Calculated properties

Within SevenNet-l3i5 (machine-learned potential), LaMoN3 [Pmc21] is found to have a Debye temperature from elastic constants of 321.4 K. Li2Pb [Cmcm] was studied in DFT-PBEsol, where its B0 equals 31 GPa. Within MACE-MPA-0+D3(BJ) (machine-learned potential), Ca2Ga2O5 [Ima2] is found to have an enthalpy of formation of -2.64 eV atom⁻¹. ZnInGaTe2Se2 [C2] was studied in rSCAN, where its hole conductivity effective mass (directional harmonic mean) equals 0.243 m_e. CdSiPAs [I212121] (constrained to the MgSiPAs lattice) was studied in r2SCANh, where its calculated band-gap energy equals 1.80 eV. Mg4ZnS2Se3 [Imm2] was studied in hybrid DFT (HSE06), where its calculated band-gap energy equals 3.61 eV. In the lab, unstrained Ga2S3 (Cc) shows a band gap of 3.4 eV. Within hybrid DFT (HSE06), gallium(III) sulfide [Imm2] (+1% biaxial (001) strain at constant perpendicular cell length) is found to have a calculated minimum direct energy gap of 2.723 eV. SnGeSiN4 [Imma] was studied in PET-OMat-S (machine-learned potential), where its lowest zone-centre optic mode frequency (negative when imaginary) equals 96.42 cm-1, its κl,avg (300 K) equals 18.49 W m-1 K-1 and its Tr(κL)/3 at 300 K with zero isotopic mass variance equals 19.34 W m-1 K-1. Mg4TeSe3 [Pm-3m] was studied in hybrid DFT (HSE06), where its calculated minimum direct energy gap equals 2.012 eV. Within BEEF-vdW, Pb3Ge4S3Se4 [R3m] is found to have a calculated band-gap energy of 0.67 eV. Within r2SCAN0, Sr2Ag2PAs [P-6m2] (at 4 GPa) is found to have a calculated minimum direct energy gap of 1.824 eV. TiZn2Si [P4/mmm] (+2% biaxial (001) strain at constant perpendicular cell length) was studied in HSEsol, where its calculated band-gap energy equals 0.00 eV. BaCaO2 [P63/mmc] was studied in DFT (r2SCAN), where its enthalpy of formation equals -2.92 eV atom⁻¹. SnHgSe2 [P63mc] was studied in rVV10, where its enthalpy of formation equals -0.15 eV atom⁻¹. HgZnSe2 [Cm] (at a pressure of 1 GPa) was studied in DFT (r2SCAN), where its V/N equals 25.4 Å³ per atom. Within DFT (r2SCAN), VMnIrPt [Pmmm] (remark: doubtful; without LO-TO splitting) is found to have a top zone-centre optical mode of 243 cm-1. Within DFT (r2SCAN), Al4SbP3 [P21] is found to have an enthalpy of formation of -0.40 eV atom⁻¹. Within DFT (r2SCAN), In3PO7 [R3m] is found to have a conduction-band effective mass of 0.31 m_e. Within WC, TiPtSi [F-43m] is found to have a calculated minimum direct energy gap of 1.727 eV. Within DFT (r2SCAN), Si5GeSn4 [I-4m2] (at a pressure of 8 GPa) is found to have a calculated band-gap energy of 0.36 eV. In2AlNAs2 [P3m1] was studied in DFT-PBEsol, where its lowest zone-centre optic mode frequency (negative when imaginary) equals 45.10 cm-1. Within DFT-PBEsol, CsInS2 [R-3m] is found to have a conduction-band effective mass of 0.21 m_e. MoPtAl2 [P4/mmm] (under biaxial strain of -2% in the (001) plane) was studied in HSEsol+SOC (remark: without LO-TO splitting), where its top zone-centre optical mode equals 370 cm-1. Within PET-OMat-S (machine-learned potential), Y3TiRu4 [P4/mmm] (remark: without LO-TO splitting) is found to have a top zone-centre optical mode of 282 cm-1. Sr3CaO4 [Pm-3m] was studied in RS-DDH, where its calculated band-gap energy equals 5.64 eV. Experiment gives MgV2O6 (C2/m) a volume of 11.28 Å³/atom (diffraction). Within DFT (r2SCAN), magnesium metavanadate [Amm2] is found to have a V/N of 14.8 Å³ per atom. Within PET-OMat-S (machine-learned potential), Mg3Hg2Se3Te2 [Cm] is found to have a V/N of 31.0 Å³ per atom. Within DFT-PBEsol, Hf2CuGa [Fm-3m] (remark: without LO-TO splitting) is found to have a top zone-centre optical mode of 192 cm-1. NbCuAl [P4/nmm] was studied in DFT-PBEsol, where its V/N equals 15.1 Å³ per atom. Within WC, CdZn4S2Te3 [Cm] (remark: doubtful) is found to have a hole conductivity effective mass (directional harmonic mean) of 0.199 m_e. Mg2Cu3P [R-3m] was studied in DFT (r2SCAN), where its enthalpy of formation equals -0.21 eV atom⁻¹. Within HSEsol, MnCo2Pb [Fm-3m] (remark: doubtful) is found to have a B0 of 73 GPa.